| Compound | Symmetry | Case | Method | Remark | Mean atomic volume [Å³ per atom] | experiment |
|---|---|---|---|---|---|---|
| AuHf2Nb | P4/mmm | - | TM | - | 19.1 | - |
| Al5Co | I4/mcm | - | GGA-PBEsol | - | 15.2 | - |
| Au3Pt | P4/mmm | - | HSE12s | - | 16.9 | - |
| CuV | Pm-3m | - | PET-OMat-S (machine-learned potential) | - | 13.0 | - |
| LaTe2 | C2/m | - | r²SCAN | - | 37.4 | LaTe2 (P4/nmm): volume 31.74 Å³/atom (diffraction) |
| BiNbO4 | I41/a | - | r²SCAN | - | 13.4 | BiNbO4 (P-1): volume 13.55 Å³/atom (diffraction) |
| Rb2LiInF6 | Fm-3m | - | WC | - | 14.8 | - |
| RuTiAl | I4mm | - | PET-OMat-S (machine-learned potential) | - | 14.9 | - |
| Fr2K2OBr2 | I4/mmm | - | PBE0-1/3 | - | 37.5 | - |
| Li2Nb2SSe3 | P3m1 | - | GGA-PBEsol | - | 17.1 | - |
| C3Nb2Si3W4 | P3m1 | - | r²SCAN | - | 12.9 | - |
| Pt4AlGa3Ge4 | P-43m | -2% uniaxial strain along [001] | CHGNet 0.3.0 (machine-learned potential) | - | 18.2 | - |
| AcNaSe3Sr2Te | Pm | - | HSE | - | 32.1 | - |
| C7Si5Ti2 | R3m | - | GFN1-xTB (tight binding) | - | 11.3 | - |
| AlSiTi6 | P-6m2 | - | GGA-PBEsol | - | 15.6 | - |
| SrRuIrS6 | P312 | - | optB88-vdW | doubtful: it relaxed to a cell whose proportions differ from the given one's by over 8% | 21.2 | - |
| LiAlS2 (lithium aluminum disulfide) | I-42d | - | HSE | - | 19.7 | - |
| InS (indium monosulfide) | Pnnm | - | r2SCAN+rVV10 | - | 23.6 | volume 23.29 Å³/atom (diffraction) |
| MgLaNO | P4/mmm | - | MACE-MPA-0 (machine-learned potential) | - | 15.0 | - |
| Sr2MgAl2In | Cm | - | GGA-PBEsol | - | 27.1 | - |
| Al5N4As | Imm2 | - | PET-OMat-S (machine-learned potential) | - | 12.4 | - |
| GaInS2 | Pmn2_1 | - | r2SCAN+D4 | - | 22.0 | - |
| Br6NiPd | R-3 | - | GGA-PBEsol | not the ground state; doubtful | 23.3 | - |
| Ag (silver) | Fm-3m | uniaxial [110] strain of +1% | GGA-PBEsol | - | 16.7 | unstrained Ag (Fm-3m): volume 17.06 Å³/atom (diffraction) |
| HfMn2Pt9 | P-3m1 | - | r²SCAN | - | 15.4 | - |
| La2Rh3Pt | R-3m | - | revTPSS | - | 18.5 | - |
| N5Nb3RuTa | P3m1 | - | GGA-PBEsol | - | 10.6 | - |
| Cd2GeP4Sn | I-4 | (100)-plane biaxial strain: +3.6% | GGA-PBEsol | - | 24.3 | - |
| Ge2HfO8Zr | I-4m2 | - | r²SCAN | - | 11.7 | - |
| As2CdMgRb2 | P-4m2 | - | GGA-PBEsol | - | 28.3 | - |
| CdCs2K2P2 | R-3m | - | r²SCAN | - | 41.1 | - |
| MgZn4SSe4 | R3m | - | PET-OMat-S (machine-learned potential) | - | 23.6 | - |